SevenNet-l3i5 (machine-learned potential) run on LaScTaNbO8 [Cm, #8], 1 + 1 superlattice finished: mean atomic volume = 14.0 Å^3/atom
PBEsol run on Hg2Zn2Se2TeS [P3m1, #156], 1 + 1 superlattice finished: mean atomic volume = 25.9 Å^3/atom
PET-OMat-S (machine-learned potential) run on AuCu3-type ThSn3 finished: mean atomic volume = 27.0 Å^3/atom [experiment: volume = 26.31 Å³/atom (diffraction)]
EAM (force field) run on Fe2CuNi [P4/mmm] finished: mean atomic volume = 11.6 Å^3/atom
PBEsol run on In4AsPSb2 [P222_1, #17], 2 + 2 superlattice finished: mean atomic volume = 30.6 Å^3/atom
PBEsol+D3(BJ) run on 1T-SnSSe finished: mean atomic volume = 22.5 Å^3/atom
PET-OMAD-S (machine-learned potential) run on Zr2MoWGe4Si4 [Pmm2, #25], 1 + 1 superlattice finished: mean atomic volume = 15.4 Å^3/atom
MACE-MPA-0 (machine-learned potential) run on AlGaP2O8 [C2, #5], 2 + 2 superlattice finished: mean atomic volume = 15.8 Å^3/atom
PBEsol run on CoFe [P-6m2, #187] finished: mean atomic volume = 10.0 Å^3/atom [experiment: CoFe (Pm-3m): volume = 11.66 Å³/atom (diffraction)]
PBEsol run on TiVCN [P4/mmm, #123] finished: mean atomic volume = 9.1 Å^3/atom
PET-MAD-S 1.6 (machine-learned potential) run on InAlP2 [P-4m2, #115] finished: mean atomic volume = 23.0 Å^3/atom
PBEsol run on Cd3HgSeSTe2 [P3m1], 1 + 1 superlattice finished: mean atomic volume = 30.4 Å^3/atom
PET-OMat-S (machine-learned potential) run on MoWN2 [P-6m2, #187], 2 + 2 superlattice finished: mean atomic volume = 10.1 Å^3/atom
GFN1-xTB (tight binding) run on WMoS4 [P-6m2] (remark: doubtful: it relaxed to a cell whose proportions differ from the given one's by over 8%) finished: mean atomic volume = 17.3 Å^3/atom
SevenNet-0 (machine-learned potential) run on AlZnFe2Co4 [P4/mmm], 1 + 1 superlattice finished: mean atomic volume = 11.7 Å^3/atom
PBE run on MgZnO2 [P3m1, #156], 3 + 3 superlattice finished: mean atomic volume = 12.3 Å^3/atom
Stillinger-Weber (force field) run on CdHgSe2 [P3m1, #156], 2 + 2 superlattice finished: mean atomic volume = 27.9 Å^3/atom
PBE run on SnSiGe2 [P-4m2, #115] finished: mean atomic volume = 25.6 Å^3/atom
PBEsol run on Cd4TeSSe2 [P3m1, #156], 2 + 2 superlattice finished: mean atomic volume = 28.8 Å^3/atom
PBE run on TiMoGe2 [P-6m2, #187] finished: mean atomic volume = 16.1 Å^3/atom
PET-OMAD-S (machine-learned potential) run on Mg2ZnCdHg2Te6 [Pmn2_1, #31], 2 + 2 superlattice finished: mean atomic volume = 32.9 Å^3/atom
PBE run on Al2InGaP2As2 [R3m, #160], 2 + 2 superlattice finished: mean atomic volume = 23.6 Å^3/atom
Stillinger-Weber (force field) run on Cd2ZnSe2Te [Imm2, #44] finished: mean atomic volume = 27.9 Å^3/atom
PET-OMat-S (machine-learned potential) run on BaSrPt2AsP [P-3m1], 2 + 2 superlattice finished: mean atomic volume = 24.5 Å^3/atom
PBE run on Ti4Si2PbGe [Pmmm], 1 + 1 superlattice (remark: doubtful: the cell's symmetry or starting geometry may have kept it from a lower structure) finished: mean atomic volume = 16.9 Å^3/atom
r2SCAN+D3(BJ)-ATM run on NbW [P4/nmm, #129], 2 + 2 superlattice finished: mean atomic volume = 16.7 Å^3/atom
PBE run on LaYO3 [P3m1, #156], 1 + 1 superlattice finished: mean atomic volume = 15.2 Å^3/atom
RPBE run on TiSnO4 [I-4m2, #119], 1 + 1 superlattice finished: mean atomic volume = 13.3 Å^3/atom
PET-OMat-S (machine-learned potential) run on Ga2PSb [R3m] finished: mean atomic volume = 25.3 Å^3/atom
optB88-vdW run on Lu2Au2SnGe [P3m1, #156], 2 + 2 superlattice finished: mean atomic volume = 21.9 Å^3/atom
PBE run on Be2YNbSiGe [P-3m1], 2 + 2 superlattice finished: mean atomic volume = 15.3 Å^3/atom
PBE run on CoAg [P-6m2, #187] finished: mean atomic volume = 14.6 Å^3/atom